First-principles data

According to GGA-PBEsol, Br3Cl2In4Tl in C2/m (remark: doubtful) has a static ε_r of 28. At the GGA-PBEsol level, Cl2FrK in R-3m shows a static ε_r of 6. According to M08-HX, wurtzite GeSi in P6_3mc ((0001) biaxial strain, ε = +1.2%) has a computed smallest direct gap of 3.194 eV. According to SevenNet-l3i5 (machine-learned potential), Pb3S2Se in Cmcm (remark: doubtful: it relaxed to a cell whose proportions differ from the given one's by over 8%; without LO-TO splitting) has a maximum zone-center phonon frequency (no LO-TO splitting) of 206 cm^-1. According to PET-OMAD-S (machine-learned potential), CuInSiTe3Se in P1 has a lowest optical phonon frequency at Γ (imaginary shown as negative) of 53.51 cm^-1. According to HSE, Ge5Sn3 in P-43m has a computed electronic band gap of 0.0 eV. At the SevenNet-0+D3(BJ) (machine-learned potential) level, In2Na2S3Te in C2 (remark: doubtful: it relaxed to a cell whose proportions differ from the given one's by over 8%) shows an average volume per atom of 27 Å³ per atom. Experimentally, SrO (Fm-3m) has a volume of 17.01 Å³/atom (diffraction). According to GGA-PBEsol, SrO in Pm-3m has an average volume per atom of 15 Å³ per atom.